{"compound": "Ni₂LiSi", "space_group": "#225", "method": "r2SCAN-L", "calculated band-gap energy [eV]": 0.00}
{"compound": "ZnBeTe₂", "space_group": "#26", "method": "PET-MAD-S 1.6 (machine-learned potential)", "G_Hill [GPa]": 30.47, "VRH Young's modulus [GPa]": 76.05, "Voigt-Reuss-Hill Poisson ratio ν_VRH": 0.248, "longitudinal wave velocity of the polycrystalline aggregate [km s⁻¹]": 4.122, "transverse acoustic velocity vT in polycrystalline form [km s⁻¹]": 2.386, "elastic-constant Debye temperature TD [K]": 267.6}
{"compound": "SnMg₃S₄", "space_group": "#123", "method": "HSE12s", "frequency of the lowest Γ-point optical mode (negative values denote imaginary frequencies) [cm^-1]": 70.39}
{"compound": "ordered Si₀.₂₅Ge₀.₇₅O₂", "space_group": "#5", "method": "r2SCAN", "transverse acoustic velocity vT in polycrystalline form [km s⁻¹]": 2.811, "elastic-constant Debye temperature TD [K]": 372.1}
{"compound": "Pt₈Co", "space_group": "#139", "method": "HISS", "remark": "doubtful", "V/N [Å³ per atom]": 14.9}
{"compound": "ordered Mg₀.₇₅Hg₀.₂₅Se", "space_group": "#215", "system": "+1.6% biaxial strain parallel to (111)", "method": "PBEsol+D3(BJ)", "V/N [Å³ per atom]": 27.1}
{"compound": "PbZrCdO₅", "space_group": "#2", "method": "PBEsol", "G_Hill [GPa]": 42.19, "VRH Young's modulus [GPa]": 115.1, "Voigt-Reuss-Hill Poisson ratio ν_VRH": 0.364, "longitudinal wave velocity of the polycrystalline aggregate [km s⁻¹]": 5.177, "transverse acoustic velocity vT in polycrystalline form [km s⁻¹]": 2.391}
{"compound": "AlB₂N₃", "space_group": "#44", "method": "r2SCAN", "largest Al–ligand distance in the first coordination shell [Å]": 1.864}
{"compound": "BaNiO3", "space_group": "P63mc", "system": "+0.8% uniaxial strain along [1-100]", "method": "PBEsol", "V/N [Å³ per atom]": 13.0, "expt.": "unstrained BaNiO3 (P63mc): volume 13.20 Å³/atom (diffraction)"}
{"compound": "pyrite-type zinc diselenide", "space_group": "#205", "method": "r2SCAN", "calculated band-gap energy [eV]": 1.14}
{"compound": "CoFeTiSi", "space_group": "#216", "system": "+1.5% biaxial strain parallel to (001)", "method": "WC", "density of electronic states g(E) within roughly 0.2 eV on either side of the Fermi level [states/eV per atom]": 0.489, "Fermi velocity averaged over the Fermi surface [10⁵ m/s]": 2.179, "electron spin polarization in an energy window around EF [%]": 96.11, "highest spin magnetic moment among all atomic sites [μ_B]": 0.594}
{"compound": "Cr3Si-type PtTi₃", "method": "SCAN+rVV10", "ΔHf [eV atom⁻¹]": -0.87}
{"compound": "Ti3V3Mo2WCo3", "space_group": "Imm2", "method": "r2SCAN", "calculated band-gap energy [eV]": 0.00}
{"compound": "Li₂TiF₆ (lithium hexafluorotitanate)", "space_group": "#225", "method": "PBEsol", "median energy of optical transitions [eV]": 8.642}
{"compound": "FeTa₅", "space_group": "#123", "method": "EAM (force field)", "remark": "without LO-TO splitting", "ω_max(Γ) [cm^-1]": 198}
{"compound": "InAuLaCa", "space_group": "#216", "method": "SOGGA", "frequency of the lowest Γ-point optical mode (negative values denote imaginary frequencies) [cm^-1]": 46.19}
{"compound": "PtSnHf₂S₈", "space_group": "#12", "method": "LC-ωPBE", "calculated band-gap energy [eV]": 6.11}
{"compound": "ordered LiTlS₀.₅Te₁.₅", "space_group": "#5", "system": "+0.5% biaxial strain parallel to (001)", "method": "HSE06", "calculated lowest direct bandgap [eV]": 1.340, "elastic strain energy [meV/atom]": 0.209, "mean in-plane stress (negative in compression) [GPa]": 0.216}
{"compound": "TiTa5C6", "space_group": "P-3m1", "method": "optB88-vdW", "calculated band-gap energy [eV]": 0.00}
{"compound": "Ni₃RhLu₂", "space_group": "#166", "method": "vdW-DF-cx", "density of electronic states g(E) within roughly 0.2 eV on either side of the Fermi level [states/eV per atom]": 0.931}
{"compound": "ordered Na₀.₇₅Li₀.₂₅Cl₀.₇₅Br₀.₂₅", "space_group": "#123", "method": "BEEF-vdW", "transverse acoustic velocity vT in polycrystalline form [km s⁻¹]": 2.621, "elastic-constant Debye temperature TD [K]": 304.3}
{"compound": "TaHfSi₂C₄", "space_group": "#156", "method": "WC", "ΔHf [eV atom⁻¹]": -0.06}
{"compound": "AuRh₂Ge", "space_group": "#123", "system": "at the lattice parameters of Rh₂CuGe", "method": "r2SCAN", "remark": "without LO-TO splitting", "ω_max(Γ) [cm^-1]": 306}
{"compound": "SnSc₃", "space_group": "#194", "method": "r2SCAN", "unit cell dimension a [Å]": 6.421, "lattice parameter c [Å]": 5.108, "mass per unit volume [g/cm^3]": 4.618, "average nearest-neighbor distance [Å]": 3.140}
{"compound": "Tl2Ga2S2TeSe", "space_group": "Pm", "method": "PET-MAD-S 1.6 (machine-learned potential)", "frequency of the lowest Γ-point optical mode (negative values denote imaginary frequencies) [cm^-1]": 34.42}
{"compound": "NiAlLa₂O₆", "space_group": "#12", "method": "MS-PBEl", "highest spin magnetic moment among all atomic sites [μ_B]": 0.866}
{"compound": "WNbGe₂Si₂", "space_group": "#65", "method": "LAK", "density of electronic states g(E) within roughly 0.2 eV on either side of the Fermi level [states/eV per atom]": 0.248}
{"compound": "Ga₇As₃Sb₄", "space_group": "#160", "method": "MGGAC", "calculated lowest direct bandgap [eV]": 0.423}
{"compound": "ScCo2In", "space_group": "Fm-3m", "method": "r2SCAN", "calculated band-gap energy [eV]": 0.00}
{"compound": "B2 InPd", "system": "-1% biaxial strain parallel to (111)", "method": "HSE06", "frequency of the lowest Γ-point optical mode (negative values denote imaginary frequencies) [cm^-1]": 133.5}
{"compound": "fluorite-type platinum dialuminide", "system": "-2.4% uniaxial strain parallel to [001]", "method": "r2SCAN", "remark": "without LO-TO splitting", "ω_max(Γ) [cm^-1]": 321}
{"compound": "ordered Rb₀.₅K₁.₅NaAs", "space_group": "#156", "system": "-2% uniaxial strain parallel to [112̄0]", "method": "vdW-DF-cx", "elastic strain energy [meV/atom]": 1.225, "axial stress under uniaxial loading (tensile positive) [GPa]": -0.606}